Computed values

[RPBE] Ge2Na2S6Zn in Cc, No. 9 (remark: it relaxed far from the starting structure): cell volume per atom = 26.2 Å³ per atom; vs measured: volume = 22.68 Å³/atom (293 K, diffraction)
[BLYP] cerussite (lead carbonate): lattice constant a = 6.445 Å, cell parameter along the b axis = 5.291 Å, lattice parameter c = 8.642 Å; vs measured: a = 6.141, b = 5.179, c = 8.492 Å (diffraction, on the paper's own axes)
[r2SCAN+rVV10] SrAl2O4 in P21: lattice constant a = 5.154 Å, cell parameter along the b axis = 8.771 Å, lattice parameter c = 8.397 Å, angle between the a and c axes = 93.52 degrees; vs measured: a = 8.447, b = 8.816, c = 5.163 Å (diffraction, on the paper's own axes)
[MS2] cubic BAs in F-43m: bulk modulus B_0 = 150 GPa; vs measured: bulk modulus = 148 GPa (zinc blende)
[r2SCAN meta-GGA] scheelite SrWO4 in I41/a: ε_s = 8.7; vs measured: static permittivity = 8.1 (scheelite, ceramic, at microwave frequency)
[DFT-LDA] monoclinic lanthanum phosphate: lattice constant a = 6.414 Å, cell parameter along the b axis = 6.988 Å, lattice parameter c = 8.173 Å, angle between the a and c axes = 126.57 degrees; vs measured: a = 6.839, b = 7.075, c = 6.508 Å (monazite, P21/n setting, powder XRD, on the paper's own axes)
[OFR2] CuF in F-43m: lattice constant a = 4.750 Å
[r2SCAN meta-GGA] normal spinel magnesium aluminate: cell volume per atom = 9.4 Å³ per atom; vs measured: volume = 9.42 Å³/atom (diffraction)
[BLYP] Cs2Ge3S8Zn in P2_1/c, No. 14: lattice constant a = 7.525 Å, cell parameter along the b axis = 17.699 Å, lattice parameter c = 16.510 Å, angle between the a and c axes = 119.46 degrees
[r2SCANh] CdI2-type magnesium iodide in P-3m1, No. 164: cell volume per atom = 36.2 Å³ per atom; vs measured: volume = 34.18 Å³/atom (150 K, diffraction)
[DFT-LDA] Cr2(SO4)3 in R-3: lattice constant a = 8.021 Å, lattice parameter c = 21.743 Å; vs measured: a = 8.124, c = 21.944 Å (diffraction)
[r2SCAN0] orthorhombic dicalcium germanide: calculated energy band gap = 1.53 eV
[HSE06 hybrid DFT] vacancy-ordered double perovskite rubidium hexabromotellurate: formation energy = -1.11 eV/atom
[optB86b-vdW] tin(IV) fluoride (SnF4) in I4/mmm, No. 139: cell volume per atom = 13.4 Å³ per atom; vs measured: volume = 13.01 Å³/atom (diffraction)
[r2SCAN+rVV10] ErPdSb in F-43m, No. 216: C33 = 166 GPa, C44 = 55.6 GPa, C66 = 55.6 GPa
[MS2] Al4BaSe7 in Pc, No. 7: formation energy = -1.22 eV/atom
[HSE06 hybrid DFT] wolframite-type magnesium tungstate: lattice constant a = 4.693 Å, cell parameter along the b axis = 5.683 Å, lattice parameter c = 4.917 Å, angle between the a and c axes = 90.68 degrees; vs measured: a = 4.689, b = 5.675, c = 4.929 Å (on the paper's own axes)
[r2SCAN+D4] ferroelectric LiTaO3 in R3c: lattice constant a = 5.124 Å, lattice parameter c = 13.778 Å; vs measured: a = 5.15, c = 13.77 Å (hexagonal, single crystal)
[r2SCAN meta-GGA] Cs2HgSe8Sn3 in P2_12_12_1, No. 19: lattice constant a = 8.060 Å, cell parameter along the b axis = 13.096 Å, lattice parameter c = 18.777 Å; vs measured: a = 7.92, b = 12.666, c = 18.538 Å (293 K, diffraction, on the paper's own axes)
[PBE0] A15 Nb3Al in Pm-3n: net magnetization = 0.00 μB per atom
[BLYP] Br2LaS2Sb in P2_1/c, No. 14 (remark: it relaxed far from the starting structure): cell volume per atom = 39.7 Å³ per atom; vs measured: volume = 28.48 Å³/atom (diffraction)
[AM05] NaFeO2 in Pna21: lattice constant a = 5.674 Å, cell parameter along the b axis = 7.017 Å, lattice parameter c = 5.419 Å; vs measured: a = 5.672, b = 7.136, c = 5.377 Å (diffraction, on the paper's own axes)
[LAK] wolframite-type iron tungstate: cell volume per atom = 11.4 Å³ per atom; vs measured: volume = 11.31 Å³/atom (diffraction)
[revPBE] B1 strontium oxide (remark: of the electrons alone, at long wavelengths): refr. index = 1.94, birefringence = 0.000; vs measured: refractive index = 1.87 (average index)